{"formula": "ordered Ga0.75Al0.25As", "sg": "#156", "case": "under uniaxial strain of -0.75% in the [0001] direction", "xc": "GFN1-xTB (tight binding)", "volume [Å3/atom]": 23}
{"formula": "CsCl-type HgLa", "sg": "#221", "measured": "volume = 28.25 Å³/atom (diffraction)", "xc": "revPBE+D3(BJ)", "volume [Å3/atom]": 29}
{"formula": "B2 W0.5Mo0.5", "sg": "#221", "case": "starting prototype: CsCl", "xc": "PBEsol", "volume [Å3/atom]": 16}
{"formula": "ordered HfTa0.5Nb0.5C2", "sg": "#74", "case": "ordering with Imma symmetry, 62% of pairs unlike", "xc": "PET-MAD-S 1.6 (machine-learned potential)", "volume [Å3/atom]": 12}
{"formula": "ZnMg2O3", "sg": "#156", "case": "ordering with P3m1 symmetry, 33% of pairs unlike", "xc": "PBEsol", "volume [Å3/atom]": 12}
{"formula": "AgPdK2F6", "sg": "#225", "xc": "vdW-DF-cx", "volume [Å3/atom]": 16}
{"formula": "Zr2PbBaO6", "sg": "#25", "case": "pressurized to 2.5 GPa", "xc": "SevenNet-0 (machine-learned potential)", "volume [Å3/atom]": 15}
{"formula": "Y2Sc3N5", "sg": "C2/m", "case": "-0.8% uniaxial strain along [100]", "xc": "PBEsol", "volume [Å3/atom]": 12}
{"formula": "monoclinic ZrO2", "sg": "P21/c", "measured": "volume = 11.73 Å³/atom (298 K, diffraction)", "xc": "rigid-ion Morse (force field)", "volume [Å3/atom]": 12}
{"formula": "In4NPAs2", "sg": "#160", "xc": "LDA", "volume [Å3/atom]": 24}
{"formula": "PbCsI2Br perovskite", "sg": "#123", "measured": "PbCsI2Br (P21/m): volume = 48.16 Å³/atom (295 K, diffraction)", "xc": "r2SCAN+D3(BJ)", "volume [Å3/atom]": 47}
{"formula": "boron nitride", "sg": "#216", "case": "biaxial ε∥ = -1.6%, (001) plane", "measured": "unstrained BN (F-43m): volume = 5.91 Å³/atom (diffraction)", "xc": "r2SCAN", "volume [Å3/atom]": 6}
{"formula": "NaRbSe", "sg": "#216", "xc": "PBE", "volume [Å3/atom]": 37}
{"formula": "chromium(II) chloride", "sg": "#34", "case": "biaxial ε∥ = -1.6%, (001) plane", "measured": "unstrained CrCl2 (Pnnm): volume = 23.00 Å³/atom (diffraction)", "xc": "SevenNet-0 (machine-learned potential)", "volume [Å3/atom]": 24}
{"formula": "AlInNAs", "sg": "#156", "xc": "PBE", "volume [Å3/atom]": 19}
{"formula": "ordered Cd0.5Zn0.5S0.5Se0.5", "sg": "#156", "case": "biaxial ε∥ = +1%, (0001) plane", "xc": "PBEsol", "volume [Å3/atom]": 24}
{"formula": "ordered Mg0.5Hg0.5O", "sg": "#8", "xc": "PBE", "volume [Å3/atom]": 15}
{"formula": "GeSiO4", "sg": "C2", "xc": "MACE-MPA-0 (machine-learned potential)", "volume [Å3/atom]": 17}
{"formula": "B1 aluminum arsenide", "measured": "AlAs (F-43m): volume = 22.67 Å³/atom (diffraction)", "xc": "r2SCAN", "volume [Å3/atom]": 18}
{"formula": "WTeMo2O12", "sg": "P4", "case": "-1.5% biaxial strain in the (100) plane", "xc": "r2SCAN", "volume [Å3/atom]": 13}
{"formula": "GeSi3O8", "sg": "Cmmm", "case": "+1.6% biaxial strain in the (001) plane", "xc": "LDA", "volume [Å3/atom]": 8}
{"formula": "SnGeSe4", "sg": "P21/c", "case": "+0.8% uniaxial strain along [010]", "xc": "LDA", "volume [Å3/atom]": 25}
{"formula": "tantalum pentoxide", "sg": "#139", "measured": "Ta2O5 (Pmmm): volume = 12.73 Å³/atom (diffraction)", "xc": "PBEsol", "volume [Å3/atom]": 19}
{"formula": "SnGeTe2", "sg": "P4/mmm", "xc": "PET-OMAD-S (machine-learned potential)", "volume [Å3/atom]": 28}